First-principles data

## bcc Li
r2SCAN results
cell volume per atom: 21 Å³/atom
expt.: volume = 21.61 Å³/atom (293 K, diffraction)